LDA gives HgPbSTe [R3m, no. 160] a theoretical density of 7.246 g/cm^3, a nearest-neighbor distance averaged over all atoms of 2.733 Å, a cell parameter a of 4.223 Å, a unit-cell parameter c of 25.26 Å and an average distance from the Pb site to the atoms in its nearest-neighbour shell of 2.982 Å.
PBE gives the calcium indium arsenide CaInAs [P6̄2m, no. 189] a theoretical density of 4.876 g/cm^3, a nearest-neighbor distance averaged over all atoms of 3.050 Å, a cell parameter a of 7.947 Å, a unit-cell parameter c of 4.293 Å and a mean distance between the indium site and the 12 closest atoms of 3.340 Å.
PBEsol predicts that HfSnS4 [R-3m] has a theoretical density of 5.557 g/cm^3, a nearest-neighbor distance averaged over all atoms of 2.624 Å, a cell parameter a of 4.398 Å, a unit-cell parameter c of 22.77 Å and a mean distance between the sulfur site and the 10 closest atoms of 3.024 Å.
PBEsol gives Y₃GeF₅ [P6̄2m, no. 189] a theoretical density of 4.651 g/cm^3, a nearest-neighbor distance averaged over all atoms of 2.289 Å, a cell parameter a of 6.853 Å, a unit-cell parameter c of 3.812 Å and a mean distance between the germanium site and the 6 closest atoms of 2.941 Å.
PBEsol predicts that fcc Sb [Fm3̄m, no. 225] has a theoretical density of 7.778 g/cm^3, a nearest-neighbor distance averaged over all atoms of 3.325 Å, a cell parameter a of 4.702 Å and a mean distance between the antimony site and the 12 closest atoms of 3.325 Å. Measurements on it find a = 4.61 Å (diffraction). Measurements on Sb (hexagonal, R-3m) find a density of 6.684 g/cm³ (298 K).
PBEsol gives the calcium strontium titanium oxide CaSrTi₂O₆ [P4/mmm, no. 123] a theoretical density of 4.575 g/cm^3, a nearest-neighbor distance averaged over all atoms of 2.088 Å, a cell parameter a of 3.871 Å, a unit-cell parameter c of 7.738 Å and a mean distance between the titanium site and the 6 closest atoms of 1.935 Å.
PBEsol gives DyRhIn₅ intermetallic [P4/mmm, no. 123] a theoretical density of 8.956 g/cm^3, a nearest-neighbor distance averaged over all atoms of 2.861 Å, a cell parameter a of 4.584 Å, a unit-cell parameter c of 7.408 Å and a mean distance between the dysprosium site and the 12 closest atoms of 3.209 Å. In the lab, DyRhIn5 (P4/mmm) shows a = 4.591, c = 7.394 Å (single crystal, single-crystal X-ray diffraction).
PBEsol predicts that the mercury cadmium zinc oxide HgCd₂ZnO₄ [P3m1, no. 156] has a theoretical density of 7.563 g/cm^3, a nearest-neighbor distance averaged over all atoms of 2.099 Å, a cell parameter a of 3.467 Å, a unit-cell parameter c of 11.70 Å and a mean distance between the mercury site and the 4 closest atoms of 2.233 Å.
PBE gives the strontium tin lead oxide Sr₆SnPbO₂ [P4/mmm, no. 123] (P4/mmm order with 33% unlike pairs) a theoretical density of 5.266 g/cm^3 and a nearest-neighbor distance averaged over all atoms of 2.805 Å.
PBEsol predicts that the zirconium titanium chromium carbide ZrTiCrC [P6̄m2, no. 187] has a theoretical density of 5.961 g/cm^3, a nearest-neighbor distance averaged over all atoms of 2.322 Å, a cell parameter a of 3.093 Å, a unit-cell parameter c of 13.65 Å and a mean distance between the chromium site and the 12 closest atoms of 2.942 Å.
PBE gives PdCo₃ intermetallic [P6̄m2, no. 187] a theoretical density of 9.674 g/cm^3, a nearest-neighbor distance averaged over all atoms of 2.492 Å, a cell parameter a of 2.604 Å, a unit-cell parameter c of 8.278 Å and a mean distance between the palladium site and the 12 closest atoms of 2.634 Å.
PBEsol gives the cobalt iridium silicide Co₃IrSi₄ [R3, no. 146] a theoretical density of 8.846 g/cm^3, a nearest-neighbor distance averaged over all atoms of 2.325 Å, a cell parameter a of 6.339 Å, a unit-cell parameter c of 7.790 Å and a mean distance between the iridium site and the 13 closest atoms of 2.596 Å.
PBE gives the zirconium selenide ZrSe [P6₃/mmc, no. 194] a theoretical density of 7.044 g/cm^3, a nearest-neighbor distance averaged over all atoms of 2.760 Å, a cell parameter a of 3.525 Å, a unit-cell parameter c of 7.459 Å and a mean distance between the zirconium site and the 6 closest atoms of 2.760 Å.
PBE gives TaNb3Sb4 [Cm] a theoretical density of 9.167 g/cm^3, a nearest-neighbor distance averaged over all atoms of 2.804 Å, a cell parameter a of 7.488 Å, a b of 7.488 Å, a unit-cell parameter c of 12.79 Å and a β angle of the conventional unit cell of 107.0 °.
PBE predicts that BiMn₂AsO₆ [R3, no. 146] has a theoretical density of 6.201 g/cm^3, a nearest-neighbor distance averaged over all atoms of 1.937 Å, a cell parameter a of 5.586 Å, a unit-cell parameter c of 14.56 Å and a mean distance between the arsenic site and the 3 closest atoms of 1.875 Å.
PBEsol predicts that the zirconium tungsten nitride Zr₅WN₆ [C2/m, no. 12] has a theoretical density of 8.745 g/cm^3, a nearest-neighbor distance averaged over all atoms of 2.233 Å, a cell parameter a of 10.08 Å, a b of 4.513 Å, a unit-cell parameter c of 6.369 Å and a β angle of the conventional unit cell of 108.4 °.
PBE gives δ-TaN a theoretical density of 15.03 g/cm^3, a nearest-neighbor distance averaged over all atoms of 2.208 Å, a cell parameter a of 4.417 Å and a mean distance between the tantalum site and the 6 closest atoms of 2.208 Å. Experiment gives it a density of 15.6 g/cm³ (δ, fcc) and a = 4.344 Å (NaCl type).
PBE gives anatase HfO2 [I41/amd] a theoretical density of 8.238 g/cm^3, a nearest-neighbor distance averaged over all atoms of 2.066 Å, a cell parameter a of 4.005 Å, a unit-cell parameter c of 10.58 Å and a mean distance between the hafnium site and the 6 closest atoms of 2.090 Å. Experiment gives HfO2 (tetragonal, P42/nmc) a density of 10.01 g/cm³ (high-temperature phase).
PBEsol gives Au4OS [P-43m] a theoretical density of 11.52 g/cm^3, a nearest-neighbor distance averaged over all atoms of 2.083 Å, a cell parameter a of 4.939 Å and a mean distance between the gold site and the 2 closest atoms of 2.138 Å.
PBE predicts that DyAl₂ intermetallic [Fd3̄m, no. 227] (remark: not the ground state) has a theoretical density of 5.845 g/cm^3, a nearest-neighbor distance averaged over all atoms of 2.952 Å, a cell parameter a of 7.895 Å and a mean distance between the dysprosium site and the 16 closest atoms of 3.309 Å. Experiment gives it a density of 5.965 g/cm³ (X-ray density) and a = 7.84 Å (powder).
PBEsol gives Fe₃CoPd₃ intermetallic [Cm, no. 8] a theoretical density of 10.10 g/cm^3, a nearest-neighbor distance averaged over all atoms of 2.541 Å, a cell parameter a of 8.387 Å, a b of 3.699 Å, a unit-cell parameter c of 5.835 Å and a β angle of the conventional unit cell of 97.47 °.
PBE+D3(BJ) predicts that the gold thallium chloride AuTlCl₄ [C2/m, no. 12] has a theoretical density of 5.646 g/cm^3, a nearest-neighbor distance averaged over all atoms of 2.646 Å, a cell parameter a of 11.66 Å, a b of 3.917 Å, a unit-cell parameter c of 7.069 Å and a β angle of the conventional unit cell of 98.31 °.
PBEsol gives Li3Pd [I4/mmm] a theoretical density of 3.723 g/cm^3, a nearest-neighbor distance averaged over all atoms of 2.666 Å, a cell parameter a of 4.033 Å and a mean distance between the palladium site and the 12 closest atoms of 2.728 Å.
PBEsol gives the rubidium thallium magnesium fluoride RbTlMg₂F₆ [P4/mmm, no. 123] a theoretical density of 5.607 g/cm^3, a nearest-neighbor distance averaged over all atoms of 2.198 Å, a cell parameter a of 4.061 Å, a unit-cell parameter c of 8.125 Å and a mean distance between the thallium site and the 12 closest atoms of 2.880 Å.
PBEsol gives In₂GaSb₂As [P3m1, no. 156] a theoretical density of 5.601 g/cm^3, a nearest-neighbor distance averaged over all atoms of 2.669 Å, a cell parameter a of 4.401 Å, a unit-cell parameter c of 21.84 Å and a mean distance between the antimony site and the 4 closest atoms of 2.750 Å.
PBE predicts that Y4PN3 [Pm-3m] has a theoretical density of 5.258 g/cm^3, a nearest-neighbor distance averaged over all atoms of 2.567 Å, a cell parameter a of 5.134 Å and a mean distance between the nitrogen site and the 6 closest atoms of 2.567 Å.
PBEsol predicts that MgSn₃ intermetallic [P6₃/mmc, no. 194] has a theoretical density of 6.341 g/cm^3, a nearest-neighbor distance averaged over all atoms of 3.238 Å, a cell parameter a of 6.515 Å, a unit-cell parameter c of 5.420 Å and a mean distance between the magnesium site and the 12 closest atoms of 3.274 Å.
PBEsol predicts that the barium titanium iridium silicide BaTiIr₆Si₄ [P6/mmm, no. 191] has a theoretical density of 12.39 g/cm^3, a nearest-neighbor distance averaged over all atoms of 2.535 Å, a cell parameter a of 5.536 Å, a unit-cell parameter c of 7.323 Å and a mean distance between the titanium site and the 20 closest atoms of 3.296 Å.
PBE predicts that the tungsten platinum germanide WPtGe [P6̄2m, no. 189] has a theoretical density of 15.91 g/cm^3, a nearest-neighbor distance averaged over all atoms of 2.490 Å, a cell parameter a of 6.356 Å, a unit-cell parameter c of 4.042 Å and a mean distance between the platinum site and the 12 closest atoms of 2.812 Å.
PBE predicts that S [P3₁21, no. 152] has a theoretical density of 1.546 g/cm^3, a nearest-neighbor distance averaged over all atoms of 2.078 Å, a cell parameter a of 5.196 Å, a unit-cell parameter c of 4.418 Å and a mean distance between the sulfur site and the 2 closest atoms of 2.078 Å. In the lab, S (octahedral (orthorhombic), Fddd) shows a density of 2.07 g/cm³ (273 K).
PBE predicts that L12 ScGa₃ has a theoretical density of 6.012 g/cm^3, a nearest-neighbor distance averaged over all atoms of 2.917 Å, a cell parameter a of 4.125 Å and a mean distance between the gallium site and the 12 closest atoms of 2.917 Å. Measurements on ScGa3 (Pm-3m) find a = 4.095 Å (diffraction).
PBEsol gives the tungsten aluminum chromium nitride WAlCrN₃ [R32, no. 155] a theoretical density of 9.455 g/cm^3, a nearest-neighbor distance averaged over all atoms of 2.053 Å, a cell parameter a of 4.803 Å, a unit-cell parameter c of 16.08 Å and a mean distance between the aluminum site and the 6 closest atoms of 2.074 Å.